Computed values

crystal, symmetry, system, theory, volume [Å3/atom], lab value
CoCr2O4, F-43m, -2.25% biaxial strain in the (111) plane, DFT (r2SCAN), 10.1, unstrained CoCr2O4 (Fd-3m): volume = 10.34 Å³/atom (diffraction)
Ag2HgSiTe4, I-42m, -, DFT (LDA), 29.5, -
double perovskite Ba2CoMoO6, -, -2% biaxial strain in the (001) plane, DFT (PBEsol), 12.6, unstrained Ba2CoMoO6 (Fm-3m): volume = 13.22 Å³/atom (diffraction)
SiGeO4, I-4m2, -, rigid-ion Morse (force field), 9.6, -
SnSi3O8, C2, -1% biaxial strain in the (001) plane, DFT (PBE), 16.1, -
RbMgCrF7, Cmcm, -, PBE+U, 13.4, -
TaNb3As2Bi2, Pmm2, -, WC, 20.2, -
Zn3PbSn2P6, P-4m2, -3.6% biaxial strain in the (100) plane, DFT (PBE), 22.6, -
PtAl2, I4/mmm, -, DFT (PBEsol), 14.9, PtAl2 (Fm-3m): volume = 17.20 Å³/atom (diffraction)
HfO2, P42/nmc, -, PET-OMAD-S (machine-learned potential), 10.9, HfO2 (P21/c): volume = 11.53 Å³/atom (diffraction)
Cu6InSn, P4/mmm, -0.5% biaxial strain in the (001) plane, PBE+D3(BJ), 14.0, -
RuO2, P42/mnm, +1% uniaxial strain along [001], PET-MAD-S 1.6 (machine-learned potential), 10.4, unstrained RuO2 (P42/mnm): volume = 10.46 Å³/atom (diffraction)
alpha-Sn, Fd-3m, -, PET-OMat-S (machine-learned potential), 36.8, volume = 34.19 Å³/atom (diffraction)
ZnInGaTe4, C2, +1.5% biaxial strain in the (001) plane, DFT (PBEsol), 31.8, -
ZnS3, P-4m2, -, PET-OMat-S (machine-learned potential), 18.6, -
WNbS4, P-6m2, -, PBE+D3(BJ), 18.0, -
CeNO4, Cmcm, +3% uniaxial strain along [100], DFT (PBE), 17.3, -
Cu4ClI3, Cm, -, PET-OMat-S+D3(BJ) (machine-learned potential), 24.5, -
CsBa2AsCl2, P-6m2, +2.25% uniaxial strain along [11-20], MACE-MPA-0 (machine-learned potential), 39.7, -
GaScAl2O6, R3, -0.75% biaxial strain in the (0001) plane, PET-MAD-S 1.6+D3(BJ) (machine-learned potential), 9.4, -
PtPdSi2, P21/m, -, SevenNet-l3i5 (machine-learned potential), 15.3, -
orthorhombic perovskite BaTiO3, -, -, MACE-MPA-0 (machine-learned potential), 13.5, volume = 12.87 Å³/atom (diffraction)
Si, -, -, DFT (PBE), 20.4, "volume = 20.02 Å³/atom (300 K, diffraction)"
Mg5SeTe4, R3m, -, PBE+D3, 32.2, -
Ta2InSnS4, P-6m2, +1.5% uniaxial strain along [0001], DFT (PBEsol), 20.6, -
TaSiGe2, P-4m2, -, DFT (PBE), 24.0, -
C, R-3, -, LCBOP (force field), 5.8, "C (Fd-3m): volume = 5.67 Å³/atom (293 K, diffraction)"
Ti5C2N3, R-3m, +1% biaxial strain in the (0001) plane, MACE-MPA-0 (machine-learned potential), 10.0, -
FeCoGeSi, P21, +1.5% biaxial strain in the (001) plane, PET-OMat-S (machine-learned potential), 11.9, -
WNbS2Se2, P3m1, +2.4% biaxial strain in the (0001) plane, GFN1-xTB (tight binding), 18.3, -
NbZr5N6, C2/m, -, PET-MAD-S 1.6 (machine-learned potential), 12.0, -
β-pyrochlore CsOs2O6, -, -, DFT (r2SCAN), 14.7, -